Computed values

crystal  symmetry  case  functional  remark  result  experimental value
CoCuAl6  P-6m2  -  PET-OMat-S (machine-learned potential)  -  elastic constant C11 131.9 GPa; elastic constant C12 142.3 GPa; elastic constant C13 53.80 GPa; elastic constant C33 183.9 GPa; elastic constant C44 25.79 GPa  -
Hf3SnO8  P-43m, #215  under an applied pressure of 2.5 GPa  SevenNet-l3i5 (machine-learned potential)  -  volume 11 Å³ per atom  -
Li6HgCl8  Fm-3m, #225  -  HSE06@PBE  -  computed band gap 3.8 eV  -
trigonal Te  P3121  +1.5% shear strain between [1-100] and [0001]  optB88-vdW  without LO-TO splitting  highest zone-center phonon 115 cm⁻¹  unstrained Te (P3221): highest zone-centre phonon = 142 cm⁻¹ (Raman)
HfSn2S4Se2  -  sheet  PBE  doubtful  ionization energy 6.4 eV  -
In5AlN6  P3m1, #156  -  PBEsol  -  density 6.480 g/cm³; mean distance to the nearest neighbour 2.084 Å; lattice constant a 3.463 Å; lattice constant c 16.91 Å; mean distance from the In site to its 4 nearest neighbours 2.141 Å  -
NbCo6Ge6  P6/mmm, #191  -  MACE-MPA-0 (machine-learned potential)  -  bulk modulus 176 GPa  -
HgZn3S4  P3m1, #156  -  MACE-MPA-0 (machine-learned potential)  -  lowest optical phonon at the zone centre (negative if imaginary) 33.49 cm⁻¹  -
Ni2Cu3Al3  P4mm, #99  -  PET-OMat-S (machine-learned potential)  -  volume 13 Å³ per atom  -
rutile manganous fluoride  -  -  PBEsol  -  volume 13 Å³ per atom  volume = 13.11 Å³/atom (diffraction)
ZrSiC2  R3m  -  HSE06@PBE  -  computed smallest direct gap 1.823 eV  -
Nb2S3Se  P-3m1  P-3m1 order with 20% unlike pairs  vdW-DF-C09  doubtful: it includes the strain energy of another functional's geometry  energy relative to the P3m1 order with 20% unlike pairs 0.476 meV/atom  -
rhombohedral tetraaluminium tricarbide  -  -  WC  -  volume 12 Å³ per atom  volume = 11.42 Å³/atom (diffraction)
CdIn2GeO6  P-6m2, #187  -  WC  -  density of states within about 0.2 eV of the Fermi level 0.078 states/eV per atom  -
InAlP2  P-4m2  -0.5% uniaxial strain along [001]  GFN1-xTB (tight binding)  -  volume 24 Å³ per atom  -
Ta3CN2  Amm2, #38  under biaxial strain of -0.5% in the (001) plane  PBE  -  density of states within about 0.2 eV of the Fermi level 0.219 states/eV per atom; energy relative to the unstrained cell 1.136 meV/atom; mean in-plane stress, positive in tension -3.025 GPa  -